Calculated properties

Within r2SCANh, 3R-copper(I) gallium oxide (remark: without LO-TO splitting) is found to have a highest-frequency Γ mode without LO–TO splitting of 741 cm-1. As measured, it has a highest zone-centre phonon of 729 cm⁻¹ (rhombohedral delafossite, Raman spectroscopy).

Ba3Lu2O5Te in P4/mmm was studied in r²SCAN (remark: without LO-TO splitting), where its highest-frequency Γ mode without LO–TO splitting equals 702 cm-1.

LiNbO3-type magnesium metastannate was studied in r2SCANh (remark: without LO-TO splitting), where its highest-frequency Γ mode without LO–TO splitting equals 719 cm-1.

Within HSE, SrCa2(PO4)2 in R-3 (remark: without LO-TO splitting) is found to have a highest-frequency Γ mode without LO–TO splitting of 1086 cm-1.

Within r2SCAN0, 2H-CuAlO2 in P63/mmc (remark: without LO-TO splitting) is found to have a highest-frequency Γ mode without LO–TO splitting of 899 cm-1. In experiments on CuAlO2 (delafossite, R-3m), the highest zone-centre phonon is 767 cm⁻¹ (powder, Raman spectroscopy).

Within PBE0, YScO3 in Pnma (remark: without LO-TO splitting) is found to have a highest-frequency Γ mode without LO–TO splitting of 674 cm-1.

Within HSE, magnesium metaniobate in Pnma, #62 (remark: without LO-TO splitting) is found to have a highest-frequency Γ mode without LO–TO splitting of 937 cm-1. In experiments on MgNb2O6 (Pbcn), the highest zone-centre phonon is 906.8 cm⁻¹ (powder, doped, Raman).

Li3V5O10 in P-1 was studied in r2SCAN+U (remark: without LO-TO splitting), where its highest-frequency Γ mode without LO–TO splitting equals 740 cm-1.

pyrochlore praseodymium zirconate was studied in r2SCANh (remark: without LO-TO splitting), where its highest-frequency Γ mode without LO–TO splitting equals 755 cm-1.

Within r²SCAN, GaO6Sc3 in R-3, #148 (remark: without LO-TO splitting) is found to have a highest-frequency Γ mode without LO–TO splitting of 693 cm-1.

Mg2Si in Fm-3m was studied in HSEsol (remark: without LO-TO splitting), where its highest-frequency Γ mode without LO–TO splitting equals 287 cm-1. As measured, it has a highest zone-centre phonon of 267 cm⁻¹ (at 300 K).

As2BaNi2O8 in R-3, #148 was studied in r2SCAN+U (remark: without LO-TO splitting), where its highest-frequency Γ mode without LO–TO splitting equals 904 cm-1.

Within r2SCAN+rVV10, LaBi3Te6 in P21/m (remark: without LO-TO splitting) is found to have a highest-frequency Γ mode without LO–TO splitting of 147 cm-1.

Within r²SCAN, brunogeierite (iron(II) orthogermanate) (remark: without LO-TO splitting) is found to have a highest-frequency Γ mode without LO–TO splitting of 715 cm-1. When it is measured, the highest zone-centre phonon is 756 cm⁻¹ (Raman).

Within r2SCAN+D4, AlGeSe3 in P-31m (remark: without LO-TO splitting) is found to have a highest-frequency Γ mode without LO–TO splitting of 342 cm-1.

Within r²SCAN, AlGeO3 in P-31m, #162 (remark: without LO-TO splitting) is found to have a highest-frequency Γ mode without LO–TO splitting of 815 cm-1.